[HSEsol] red bronze KMo3O9: computed least direct gap = 1.18 eV
[RPBE] Ti2AlN MAX phase: longitudinal speed of sound = 8.45 km/s, transverse speed of sound = 5.21 km/s, Debye temperature = 718 K [expt.: longitudinal speed of sound 8.7 km/s (polycrystal, ultrasonic pulse echo), transverse speed of sound 5.1 km/s (polycrystal, ultrasonic pulse echo), Debye temperature 600 K (211 MAX phase, diffraction)]
[B3LYP] In(OH)3 (R-3, No. 148): lattice constant a = 11.466 Å, lattice constant c = 6.947 Å
[r²SCAN] cubic GaV4S8: elastic constant C33 = 138 GPa, elastic constant C44 = 57.0 GPa, elastic constant C66 = 57.0 GPa
[r²SCAN] LiInS2 (Pna21, No. 33): volume = 22.9 Å³ per atom [expt.: volume 22.43 Å³/atom (diffraction)]
[PBE] cubic ZrC: elastic constant C33 = 461 GPa, elastic constant C44 = 152 GPa, elastic constant C66 = 152 GPa [expt.: C44 159.3 GPa (cubic, single crystal, 298 K)]
[evGW0] cubic BaZrO3 (Pm-3m, No. 221), based on the r2SCAN crystal structure: computed least direct gap = 5.71 eV [expt.: smallest direct gap 4.86 eV (cubic perovskite, UV-visible transmittance)]
[BEEF-vdW] β-alumina (NaAl11O17): computed band gap = 4.50 eV [expt.: band gap 6.0 eV (β-alumina)]
[MS2] Pt2Al3 (P-3m1): lattice constant a = 4.204 Å, lattice constant c = 5.175 Å [expt.: a = 4.208, c = 5.172 Å (Ni2Al3 type)]
[r2SCAN+rVV10] CsCl-type CsI (Pm-3m): energy of formation = -1.80 eV per atom [expt.: formation enthalpy -346.6 kJ/mol (B2, 298.15 K)]
[r2SCANh] diaspore (AlO(OH)) (Pnma, No. 62): volume = 7.3 Å³ per atom [expt.: volume 7.38 Å³/atom (diffraction)]
[RPBE] LiSrBO3 (P21/c, No. 14): lattice constant a = 6.819 Å, lattice constant b = 6.743 Å, lattice constant c = 8.025 Å, cell angle β = 124.43 degrees [expt.: a = 6.476, b = 6.684 Å (diffraction, on the paper's own axes)]
[AM05] NaCrSi2O6 pyroxene: bulk modulus = 123 GPa [expt.: bulk modulus 127.5 GPa (single crystal, single-crystal X-ray P-V data to 9.28 GPa)]
[vdW-DF2] YCu2 (Imma): isotropic shear modulus = 18.7 GPa, isotropic Young's modulus = 51.6 GPa, isotropic Poisson's ratio = 0.379, elastic constant C11 = 107 GPa, elastic constant C12 = 48.1 GPa, elastic constant C13 = 78.2 GPa
[MS2] rock-salt MnO (Fm-3m): volume = 10.7 Å³ per atom [expt.: volume 10.99 Å³/atom (diffraction)]
[r2SCAN0] tetragonal gamma-LiAlO2: energy of formation = -3.01 eV per atom [expt.: formation enthalpy -1190 kJ/mol, or -3.08 eV/atom (298 K, Kubaschewski's thermochemical tables)]
[DD-RSH-CAM with spin-orbit coupling] Li2PbGeS4 (I-42m), on the r2SCAN structure: computed band gap = 2.50 eV [expt.: band gap 2.41 eV]
[MS2] C15 YFe2 (Fd-3m): net moment = 1.17 μB per atom [expt.: saturation moment per atom 0.9667 μB (4.2 K, saturation magnetization)]
[r²SCAN] AlSb (F-43m, No. 216) (remark: of the electrons alone, at long wavelengths): refractive index = 3.20, birefringence = 0.000 [expt.: refractive index 3.18]
[r2SCAN+D4] ilmenite-type NaBiO3: computed band gap = 1.74 eV [expt.: band gap 2.53 eV]
[LDA] PbCuAsS3 (Pmn21): computed band gap = 0.68 eV [expt.: band gap 1.31 eV (orthorhombic)]
[HSE06+D3] claudetite (As2O3) (P21/c, No. 14): volume = 15.2 Å³ per atom [expt.: volume 16.56 Å³/atom (diffraction)]
[optB88-vdW] K3B6O10Br (R3m, No. 160): volume = 13.1 Å³ per atom [expt.: volume 13.08 Å³/atom (293 K, diffraction)]
[vdW-DF2] HoPO4 (I41/amd): energy of formation = -3.19 eV per atom [expt.: formation enthalpy -1972 kJ/mol, or -3.406 eV/atom (powder, 298.15 K, oxide-melt solution calorimetry)]